zinc silicon phosphide (Pna2_1, No. 33) was studied in TASK, where its calculated band gap equals 2.23 eV. Experimentally, ZnSiP2 (I-42d) has a band gap of 2.07 eV (experimental pseudodirect gap quoted from Landolt-Börnstein). Within OFR2, ScYSe (P4/nmm, No. 129) is found to have a density of states N(E) averaged over approximately EF ± 0.2 eV of 0.808 states/eV per atom. Within WC, TlSnAgS3 (Cmcm, No. 63) is found to have a calculated band gap of 0.34 eV. Ti4GeC2P (P-6m2) was studied in LAK (remark: doubtful: it includes the strain energy of another functional's geometry), where its E_f equals -0.92 eV atom⁻¹. K2Mg2SbBi (Pmma, No. 51) was studied in HSE06, where its density ρ equals 3.852 g/cm3 and its mean nearest-neighbour distance equals 3.173 Å. disodium hexafluorozirconate (P-31m, No. 162) was studied in PBEsol (remark: doubtful), where its electron effective mass equals 5.95 m₀. Within r2SCAN+D3(BJ), 1T-tantalum(IV) sulfide is found to have an E_f of -1.24 eV atom⁻¹. In the lab, TaS2 (P63/mmc) shows a formation enthalpy of -354 kJ/mol (powder, Kubaschewski's thermochemical tables). Within PBEsol, Hg2Cd2STe3 (R3m, No. 160) is found to have a calculated band gap of 0.00 eV. PtPd2V3 (P4/mmm, No. 123) was studied in r²SCAN, where its cell length a equals 2.673 Å, its lattice parameter c equals 11.69 Å, its density ρ equals 11.15 g/cm3, its mean nearest-neighbour distance equals 2.673 Å, its shortest bond length from V to its first coordination sphere equals 2.673 Å and its maximum distance from V to its first-shell neighbors equals 2.718 Å. ThRhAs (F-43m) was studied in r²SCAN, where its directionally averaged hole effective mass (harmonic mean) equals 0.220 m₀, its VRH shear modulus G equals 33.32 GPa, its Young's modulus E in the Hill approximation equals 92.04 GPa, its elastic stiffness constant C11 equals 194.2 GPa and its elastic stiffness constant C12 equals 96.46 GPa. Within PET-OMat-S (machine-learned potential), Ir8Ge (I4/mmm, No. 139) is found to have an elastic stiffness constant C44 of 130.1 GPa, a polycrystalline Poisson's ratio ν (Hill average) of 0.357, a vL (polycrystal) of 4.502 km/s, a transverse elastic wave velocity in the polycrystal of 2.120 km/s and a θD from elastic constants of 290.5 K. Within PET-MAD-S 1.6 (machine-learned potential), K2HfClBr5 (I4mm) is found to have an E_f of -2.00 eV atom⁻¹.